Calculated properties

r2SCAN shifted to the HSE06 gap predicts that yttrium monosilicate in Pnma, #62 has a refractive index at long wavelengths of 1.83, an electronic permittivity of 3.34, a refractive index at 589 nm of 1.85, a birefringence at long wavelengths of 0.011, a birefringence at 589 nm of 0.010 and a Abbe number of 58. As measured, Y2SiO5 (C2/c) has an electronic permittivity of 3.16 (greatest principal value, infrared generalized ellipsometry). As measured, Y2SiO5 (monoclinic C, C2/c) has a refractive index of 1.8 (single crystal). r2SCAN shifted to the HSE06 gap gives BaH2SiP4O14 in P-1, #2 a refractive index at long wavelengths of 1.60, an electronic permittivity of 2.56, a refractive index at 589 nm of 1.61, a birefringence at long wavelengths of 0.039, a birefringence at 589 nm of 0.041 and a Abbe number of 88. r2SCAN+rVV10 shifted to the HSE06 gap predicts that C10H8Br2CdN2 in Pban, #50 has a refractive index at long wavelengths of 1.85, an electronic permittivity of 3.41, a refractive index at 589 nm of 1.90, a birefringence at long wavelengths of 0.304, a birefringence at 589 nm of 0.354 and a Abbe number of 21. r2SCAN+rVV10 shifted to the HSE06 gap predicts that C3H3N3S3 in P-1, #2 has a refractive index at long wavelengths of 2.09, an electronic permittivity of 4.37, a refractive index at 589 nm of 2.22, a birefringence at long wavelengths of 0.635, a birefringence at 589 nm of 0.774 and a Abbe number of 10. r2SCAN shifted to the HSE06 gap gives AlGeF5 in Immm, #71 a refractive index at long wavelengths of 1.57, an electronic permittivity of 2.46, a refractive index at 589 nm of 1.59, a birefringence at long wavelengths of 0.028, a birefringence at 589 nm of 0.033 and a Abbe number of 40. r2SCAN+rVV10 shifted to the HSE06 gap predicts that CsPbVS4 in P21/m has a refractive index at long wavelengths of 2.48, an electronic permittivity of 6.14, a refractive index at 589 nm of 2.75, a birefringence at long wavelengths of 0.215, a birefringence at 589 nm of 0.363 and an onset of direct absorption at 1 per μm of 2.65 eV. r2SCAN shifted to the HSE06 gap gives Cu2Zn3(AsO4)4 in P1, #1 a refractive index at long wavelengths of 2.11, an electronic permittivity of 4.45, a refractive index at 589 nm of 2.56, a birefringence at long wavelengths of 0.555, a birefringence at 589 nm of 1.255 and an onset of direct absorption at 1 per μm of 2.13 eV. r2SCAN shifted to the HSE06 gap gives β-LiUO2(AsO4) a refractive index at long wavelengths of 1.77, an electronic permittivity of 3.12, a refractive index at 589 nm of 1.79, a birefringence at long wavelengths of 0.048, a birefringence at 589 nm of 0.045 and a Abbe number of 40.